Q: What does BEEF-vdW give for BaMgPdZn (Cm, monoclinic)?
A: The cell volume per atom is 27.3 Å³/atom.

Task: estimate the AM05 result for Y3Si (Pm-3m, cubic).
Answer: cell volume per atom 24.3 Å³/atom

Task: estimate the GGA-PBEsol result for RbTlGeCl5Br (Imm2, orthorhombic).
Answer: cell volume per atom 26.8 Å³/atom

Q: What does GGA-PBEsol give for MnFeB2 (Amm2) (+4.5% biaxial strain in the (001) plane)?
A: The cell volume per atom is 8.4 Å³/atom.

Task: estimate the HSE result for trigonal barium silicide.
Answer: cell volume per atom 25.3 Å³/atom
Measurements on BaSi2 (P-3m1) find a volume of 25.20 Å³/atom (diffraction).

Task: estimate the GGA-PBEsol result for Hf2ZrTa3Ti6 (Cmmm, orthorhombic).
Answer: cell volume per atom 18.2 Å³/atom

Task: estimate the optPBE-vdW result for Zr4Ru (I4/m, tetragonal).
Answer: cell volume per atom 20.8 Å³/atom

Q: What does r²SCAN+rVV10 give for LiSr2AgO4 (P4/mmm, tetragonal) (+1.5% axial strain in the [001] direction)?
A: The cell volume per atom is 13.8 Å³/atom.

Q: What does HISS give for Pb4Zr3O10 (I4/mmm)?
A: The cell volume per atom is 14.7 Å³/atom.

Q: What does LDA give for HfRuNiAl (F-43m, cubic)?
A: The cell volume per atom is 13.9 Å³/atom.

Q: What does PET-OMAD-S+D3(BJ) (machine-learned potential) give for NOClF4 (I4cm, tetragonal)?
A: The cell volume per atom is 14.0 Å³/atom.

Task: estimate the Tersoff (force field) result for GeSi7 (P-4m2, tetragonal) (+1.5% (001) biaxial strain).
Answer: cell volume per atom 20.6 Å³/atom

Q: What does MEAM (force field) give for FeCo3Mn4 (Im-3m, cubic)?
A: The cell volume per atom is 11.5 Å³/atom.

Task: estimate the HSE03 result for Sc2AsSe (C2/m, monoclinic).
Answer: cell volume per atom 20.4 Å³/atom

Task: estimate the r²SCAN result for BaCu3O4 (Cmmm, orthorhombic) (+3% (010) biaxial strain).
Answer: cell volume per atom 15.6 Å³/atom
Experimentally, unstrained BaCu3O4 (Cmmm) has a volume of 14.80 Å³/atom (diffraction).

Q: What does PET-OMat-S (machine-learned potential) give for NiTaO4 (I-4m2) (remark: doubtful: it relaxed to a cell whose proportions differ from the given one's by over 8%)?
A: The cell volume per atom is 12.4 Å³/atom.

Q: What does B3PW91 give for CaHfN2 (P4/nmm, tetragonal)?
A: The cell volume per atom is 15.7 Å³/atom.

Task: estimate the GGA-PBEsol result for RuNi (P-3m1, trigonal).
Answer: cell volume per atom 12.1 Å³/atom

Task: estimate the r²SCAN+D3(BJ)-ATM result for Ba3Sc2Cu2O5S2 (I4/mmm, tetragonal) (-1.5% axial strain in the [001] direction).
Answer: cell volume per atom 16.3 Å³/atom

Task: estimate the SCAN result for InGaSb2 (P3m1, trigonal).
Answer: cell volume per atom 31.7 Å³/atom

Task: estimate the r²SCAN+SOC result for LiGeSb (P63mc).
Answer: cell volume per atom 24.2 Å³/atom

Task: estimate the rVV10 result for Hf2SSeTe2 (P3m1, trigonal).
Answer: cell volume per atom 27.6 Å³/atom

Task: estimate the PET-OMat-S (machine-learned potential) result for wolframite-type magnesium molybdate.
Answer: cell volume per atom 11.2 Å³/atom
When MgMoO4 (C2/m) is measured, the volume is 13.23 Å³/atom (293 K, diffraction).

Task: estimate the vdW-DF2 result for ZrV2S4Se2 (P-3m1, trigonal).
Answer: cell volume per atom 22.8 Å³/atom

Q: What does r²SCAN+SOC give for HfTaN (Cmmm)?
A: The cell volume per atom is 14.3 Å³/atom.

Task: estimate the HSE result for Sc6Al2NO (Fm-3m, cubic).
Answer: cell volume per atom 16.8 Å³/atom

Q: What does vdW-DF-cx give for TiTaVC2 (C2, monoclinic)?
A: The cell volume per atom is 11.9 Å³/atom.

Task: estimate the rVV10 result for MnFeSe2 (P-4m2, tetragonal).
Answer: cell volume per atom 18.9 Å³/atom

Task: estimate the r²SCAN+D3(BJ)-ATM result for Rb3CuI2 (Immm, orthorhombic) (+1% (001) biaxial strain).
Answer: cell volume per atom 48.1 Å³/atom

Task: estimate the PET-OMat-S (machine-learned potential) result for Ru2NiPtO8 (Immm).
Answer: cell volume per atom 10.8 Å³/atom

Task: estimate the HISS+SOC result for Cs4AgI3 (Cmmm, orthorhombic).
Answer: cell volume per atom 58.7 Å³/atom

Q: What does AM05 give for Sr2Sb2O5 (C2/m, monoclinic)?
A: The cell volume per atom is 17.9 Å³/atom.